How well do first-principles methods describe D023 HfAl3?

Density: calculated: LDA 6.609 g/cm³; rev-vdW-DF2 6.33 g/cm³; revTPSS 6.42 g/cm³; PBE 6.247 g/cm³; r2SCAN+rVV10 6.42 g/cm³; PBEsol 6.42 g/cm³; r²SCAN 6.39 g/cm³ | experiment: 6.31 g/cm³ (X-ray)
Lattice constant c: calculated: SCAN 17.01 Å; PBE0 17.12 Å; r²SCAN 17.05 Å; PBE 17.2 Å; BEEF-vdW 17.16 Å; HSE06 17.12 Å; LDA 16.89 Å; vdW-DF2 17.41 Å; vdW-DF3-opt2 17.12 Å; PBEsol 17.05 Å; BLYP 17.43 Å; rev-vdW-DF2 17.14 Å; HSEsol 17.04 Å; revPBE 17.29 Å | experiment: 17.14 Å (powder X-ray diffraction); 17.15 Å (X-ray diffraction); 17.157 Å (diffraction); 17.156 Å (ZrAl3 type)
Band gap: calculated: TPSS 0.00 eV; revTPSS 0.00 eV; r2SCAN+rVV10 0.00 eV; rev-vdW-DF2 0.00 eV; optB86b-vdW 0.00 eV; AM05 0.00 eV; PBEsol 0.00 eV; r²SCAN 0.00 eV; LAK 0.00 eV; LDA (VWN) 0.00 eV; LDA 0.00 eV; optB88-vdW 0.00 eV | experiment: 0 eV (metallic, no gap)